[r2SCAN meta-GGA] hexagonal CaYPt₄In₂ in #187: absorption of a small sphere in water (400 to 700 nm) = 23 μm²/μm³, absorption of a small sphere in water (700 to 1350 nm) = 5.5 μm²/μm³
[r2SCAN meta-GGA] tetragonal ordered CaAg₂Ga₁.₅Al₀.₅ in #115: interband ε2 (3 eV) = 4.7, interband ε2 (5 eV) = 4.7
[r2SCAN+U] Cu2Fe5(PO4)6 in P-1: volume = 11.1 Å³/atom; vs expt.: volume = 10.98 Å³/atom (diffraction)
[r2SCAN meta-GGA] NaRh6Si4 in P-6m2: resistivity times mean free path along worst axis = 31.6 ×10⁻¹⁶ Ω m²